## PbVO3Cl in Pnma
r²SCAN+rVV10 results
modulus of rigidity: 22 GPa
tensile modulus: 58 GPa

## tetragonal beryllium silicate in No. 122
DFT-r2SCAN results
modulus of rigidity: 128 GPa
tensile modulus: 317 GPa
measured: Be2SiO4 (phenacite, R-3): shear modulus 98.9 GPa (single crystal, 298 K, isotropic average)

## tetragonal ZnBe3O4 in No. 121
DFT-r2SCAN results
modulus of rigidity: 113 GPa
tensile modulus: 286 GPa

## Mo2AlB2 in Pmmn
DFT-r2SCAN results
modulus of rigidity: 176 GPa
tensile modulus: 429 GPa

## orthorhombic Hf3Zr5O15 in No. 42
DFT-r2SCAN results
modulus of rigidity: 54 GPa
tensile modulus: 148 GPa

## tetragonal AgCuMgSiTe4 in No. 82
r²SCAN+rVV10 results
modulus of rigidity: 18 GPa
tensile modulus: 48 GPa

## orthorhombic Rb2Sb3 in No. 69
r²SCAN+rVV10 results
modulus of rigidity: 6 GPa
tensile modulus: 16 GPa

## InAlP2 in Pmc21
r²SCAN+rVV10 results
modulus of rigidity: 41 GPa
tensile modulus: 104 GPa

## hexagonal Zr4AlC3 in No. 194
DFT-r2SCAN results
modulus of rigidity: 125 GPa
tensile modulus: 299 GPa

## ScAgSi in F-43m
r²SCAN+rVV10 results
modulus of rigidity: 42 GPa
tensile modulus: 110 GPa

## Al4GeSb2Te in I-42m
r²SCAN+rVV10 results
modulus of rigidity: 32 GPa
tensile modulus: 81 GPa

## orthorhombic La2CuAu3 in No. 44
DFT-r2SCAN results
modulus of rigidity: 18 GPa
tensile modulus: 51 GPa

## cubic bismuth germanate in No. 220
DFT-PBEsol results
modulus of rigidity: 43 GPa
tensile modulus: 103 GPa

## ilmenite nickel titanate
DFT-r2SCAN results
modulus of rigidity: 92 GPa
tensile modulus: 239 GPa

## trigonal CsPt3In4Ga2 in No. 156
r²SCAN+rVV10 results
modulus of rigidity: 11 GPa
tensile modulus: 31 GPa

## orthorhombic LuHf2Ta4N8 in No. 63
DFT-r2SCAN results
modulus of rigidity: 194 GPa
tensile modulus: 471 GPa

## ZnGaAlGeN4 in P21
DFT-r2SCAN results
modulus of rigidity: 110 GPa
tensile modulus: 278 GPa

## Hf3SnN2 in P63/mmc
DFT-r2SCAN results
modulus of rigidity: 112 GPa
tensile modulus: 280 GPa

## B1 niobium carbide
DFT-r2SCAN results
modulus of rigidity: 215 GPa
tensile modulus: 524 GPa
measured: shear modulus 198 GPa (room-temperature experiment of Brown et al. 1966), Young's modulus 580 GPa

## trigonal RbHf5N6 in No. 164
DFT-r2SCAN results
modulus of rigidity: 113 GPa
tensile modulus: 282 GPa

## tetragonal iridium oxide in No. 136
DFT-r2SCAN results
modulus of rigidity: 109 GPa
tensile modulus: 291 GPa

## monoclinic Cu2CdSnTe3Se in No. 8
r²SCAN+rVV10 results
modulus of rigidity: 21 GPa
tensile modulus: 55 GPa

## trigonal Li3Ca2PN4 in No. 164
DFT-r2SCAN results
modulus of rigidity: 74 GPa
tensile modulus: 174 GPa

## BiAl2Te4 in P4/nnc
r²SCAN+rVV10 results
modulus of rigidity: 17 GPa
tensile modulus: 41 GPa

## tetragonal Ti3Nb2O10 in No. 136
r²SCAN+U results
modulus of rigidity: 90 GPa
tensile modulus: 235 GPa

## tetragonal TaV4C5 in No. 87
DFT-r2SCAN results
modulus of rigidity: 211 GPa
tensile modulus: 517 GPa

## hexagonal Hf2W3C5 in No. 194
DFT-r2SCAN results
modulus of rigidity: 241 GPa
tensile modulus: 581 GPa

## K3NaRu2O8 in C2/c
DFT-r2SCAN results
modulus of rigidity: 17 GPa
tensile modulus: 44 GPa

## TiNi3-type ThPd3 in No. 194
DFT-r2SCAN results
modulus of rigidity: 53 GPa
tensile modulus: 142 GPa

## tetragonal Rh2InAl in No. 123
DFT-r2SCAN results
modulus of rigidity: 84 GPa
tensile modulus: 219 GPa

## orthorhombic Al3AsS3 in No. 36
DFT-r2SCAN results
modulus of rigidity: 31 GPa
tensile modulus: 76 GPa

## monoclinic Hf3SiS8 in No. 12
r²SCAN+rVV10 results
modulus of rigidity: 20 GPa
tensile modulus: 50 GPa